Simulation summary

Fe3PtNi4 (P4/mmm) (-0.5% uniaxial deformation along [001]) was studied in MACE-MPA-0 (machine-learned potential), where its ΔE vs. the undeformed cell equals 0.187 meV atom⁻¹ and its longitudinal stress in uniaxial tension (+) or compression (−) equals -1.007 GPa.
Within HSE06@PBE, MgZnO2 (P3m1) ((0001) plane strained biaxially by +1%) is found to have a calculated band-gap energy of 3.70 eV. In the lab, MgZnO2 (alloy, P63mc) shows a band gap of 4.5 eV (film).